Within DFT-PBE, Sb_Mo in hexagonal MoWSe₂Te₂ (space group #187) (1 in 4) is found to have a computed energy gap between occupied and unoccupied states of 0.000 eV. Within DFT (LDA), the (110) surface of Mg3ZnS4 (space group P4/mmm) (10.2 Å film) is found to have a conduction band minimum below the vacuum level of 4.1 eV. Within optB88-vdW, V_Hf× in a sheet of PtZrHfS₆ (36-atom cell) is found to have a conduction band minimum below the vacuum level of 6.6 eV. Within HSE06@PBE, the (001) surface of B1 sodium bromide (8.9 Å film) is found to have a conduction band minimum below the vacuum level of 1.8 eV. In experiments on NaBr (Fm-3m), the electron affinity is 0.4 eV (experimental parameter quoted from the review by Poole et al.). Within RPBE, Nᵢ× in Cu (copper) (27-atom cell, from the pure elements) (remark: doubtful: it includes the strain energy of another functional's geometry) is found to have a formation energy of 2.9 eV. Within DFT-PBE, orthorhombic NiCoTi₂Si₈ (space group #65) is found to have a unit-cell edge length a of 7.132 Å, a unit cell dimension b of 13.92 Å and a cell length c of 3.571 Å. Within DFT-PBE, CuSn3O4 (space group Pmm2) is found to have a D(E) averaged from about 0.4 eV below to about 0.4 eV above EF of 0.234 states/eV per atom. Within hybrid DFT (HSE06), the (100) surface of α-cristobalite silica (space group #92) (5.0 Å film) is found to have a conduction band minimum below the vacuum level of 2.4 eV. Experimentally, SiO2 (amorphous) has an electron affinity of 0.9 eV (298 K). Y2AsPO8 (space group I-4m2) was studied in SevenNet-l3i5 (machine-learned potential), where its speed of sound (shear waves, polycrystal) equals 3.478 km/s and its Debye temperature from elastic constants equals 492.9 K. Within hybrid DFT (HSE06), a 2D slab of VSe₂ (vanadium diselenide) (remark: doubtful) is found to have a largest on-site spin moment of 1.382 μ_B. In2O3 (space group Pbcn) was studied in PBE+D3(BJ) (remark: doubtful: it includes the strain energy of another functional's geometry), where its E_f equals -1.6 eV/atom. Measurements on In2O3 (Ia-3) find a formation enthalpy of -221.3 kcal/mol, or -1.919 eV/atom (298 K). Within DFT-PBE, the (10-10) surface of Ta2NbN3 (space group P-62m) (4.4 Å film) is found to have a D(E) averaged from about 0.2 eV below to about 0.2 eV above EF of 1.011 states/eV per atom. A 2D slab of hexagonal WS₂ (tungsten disulfide) (space group #194) (5 layers) was studied in PBE+D3(BJ), where its energy of cleavage equals 0.6 J m-2. Within PBE+D3(BJ), a 2D slab of rhombohedral ScYCl₆ (space group #146) (1 layer) is found to have a ⟨dNN⟩ of 2.514 Å, a vertical distance between the top and bottom atoms of 2.901 Å and a unit-cell edge length a of 6.576 Å. The (10-10) surface of rhombohedral GaInS₃ (space group #155) (3.7 Å film) was studied in DFT-PBEsol, where its E_vac − E_VBM equals 6.3 eV. Within DFT-PBE, rhombohedral AlGaSc₂O₆ (space group #146) is found to have a ρ of 4.466 g/cm³, a ⟨dNN⟩ of 1.952 Å, a unit-cell edge length a of 5.162 Å, a cell length c of 13.66 Å, an avg. distance from Sc to its 6 NNs of 2.131 Å and an avg. distance from Ga to its 6 NNs of 2.043 Å. Within DFT (LDA), the (11-20) surface of rhombohedral SnPbSSe (space group #160) (4.3 Å film) is found to have a conduction band minimum below the vacuum level of 3.8 eV. V_F× in cubic aluminum fluoride (32-atom cell) was studied in DFT-PBEsol, where its total spin moment per cell equals 1 μ_B and its largest on-site spin moment equals 0.076 μ_B. Within DFT (r2SCAN), Ge_C× in cubic Si₄Ge₃C (space group #215) (64-atom cell, from the pure elements) is found to have a formation energy of -1.6 eV. The (11-20) surface of ilmenite-type magnesium metastannate (5.3 Å film) was studied in hybrid DFT (HSE06), where its E_vac − E_VBM equals 8.0 eV. A neutral Se-on-Sn antisite in a sheet of ZrSnSe4 (36-atom cell) was studied in DFT (r2SCAN), where its conduction band minimum below the vacuum level equals 5.9 eV. The (001) surface of rutile MoO2 (space group P42/mnm) (6.4 Å film) was studied in DFT-PBEsol, where its D(E) averaged from about 0.2 eV below to about 0.2 eV above EF equals 0.325 states/eV per atom. Within rev-vdW-DF2, a 2D slab of rhombohedral GeBi₂Te₄ (space group #166) (1 layer) is found to have an energy of cleavage of 0.3 J m-2. Within DFT-PBE, the (100) surface of Ni2GeSi (space group Pmn21) (10.2 Å film) is found to have a ⟨dNN⟩ of 2.302 Å, a distance between the top and bottom atomic planes of the slab of 8.667 Å and a shortest interatomic distance of 2.242 Å.